spin-polarised G0W0 from HSE06 (with PBE+U's spin-orbit coupling added) predicts that MnB₂O₄ (#82) (start: HSE06) has a G0W0(HSE06) quasiparticle gap including SOC of 7.66 eV, a conduction-band-edge exchange splitting ΔEex (G₀W₀/HSE06 + SOC) of 0.00 eV and an E(lowest empty d) − E_CBM (G₀W₀/HSE06 + SOC) of 0.57 eV. r2SCAN+rVV10 gives cubic KOsO₃ a cell volume per atom of 11.7 Å³/atom. r2SCAN gives Cs₂Ag₂ZrTe₄ (#21) a calculated VBM–CBM gap of 1.71 eV. PBEsol predicts that Ir₆PtB₃ (#160) has a D_calc of 19.08 g cm⁻³. r2SCAN predicts that Zn2W3O8 (R3m) has a magnetic moment of 0.00 μB/atom. PBE gives YbHfO3 (Pnma) a formation energy per atom of -3.27 eV/atom. PBE predicts that rutile NbO2 (P42/mnm) has a cell volume per atom of 12.0 Å³/atom. Measurements on NbO2 (I41/a) find a volume of 11.71 Å³/atom (diffraction). r2SCAN predicts that MgAu₂O₄ (#14) (non-spin-polarized) has a D_calc of 9.35 g cm⁻³ and an E_coh of 3.82 eV/atom. DD-r2SCANH with spin-orbit coupling predicts that tetragonal TlS (#140) has a DD-r2SCANH minimum direct gap minus fundamental gap of 0.36 eV. r2SCAN+U predicts that K2WF7 (P21) has a formation energy per atom of -2.98 eV/atom. r2SCAN gives monoclinic AgO a bulk elastic modulus of 76 GPa. r2SCAN+U predicts that Ni₇O₈ (#225) (species: H2O) has an energy released on H₂O uptake of 0.68 eV per molecule and a relative mass taken up as H₂O in the first step of 23.4 %. PBEsol+DMFT at 600 K, paramagnetic gives FeSiF6 (P-1) (double counting: following, kelvin: 600) a DMFT long-time local moment along one axis in the paramagnetic state, maximum over sites of 3.9 Bohr magnetons and a largest single-axis instantaneous local moment from dynamical mean-field theory of 3.94 Bohr magnetons. r2SCAN+U gives Ba4MnO5 (Immm) a formation energy per atom of -2.66 eV/atom. r2SCAN+rVV10 gives LiCuO₂ (#166) a magnetic moment of 0.00 μB/atom. r2SCAN gives BaCaAu₂Ge₂ (#164) (non-spin-polarized) a D_calc of 8.19 g cm⁻³, an E_coh of 3.85 eV/atom and a DOS at EF of 0.399 per eV per atom. r2SCAN+rVV10 gives Yb₄Bi₃ (#220) (non-spin-polarized) a D_calc of 10.46 g cm⁻³, an E_coh of 3.43 eV/atom and a DOS at EF of 1.877 per eV per atom. HSE06 gives Cs₂SbBr₂Cl₄ (#123) a calculated VBM–CBM gap of 0.00 eV. r2SCAN predicts that Ba₃AlSiH₅ (#160) has a cell volume per atom of 21.0 Å³/atom. r2SCAN+rVV10 predicts that PtBrCl (#166) has a cell volume per atom of 25.1 Å³/atom. PBE predicts that Cr3MnSi2B4 (Pmm2) has a magnetic moment of 0.06 μB/atom. r2SCAN+rVV10 predicts that CsMnCl₂F (#160) has a magnetic moment of 0.00 μB/atom. r2SCAN gives Nb₂OsB₂ (#127) a cell volume per atom of 12.0 Å³/atom. HSEsol predicts that MgAl₂Se₄ (#164) has a formation energy per atom of -1.10 eV/atom.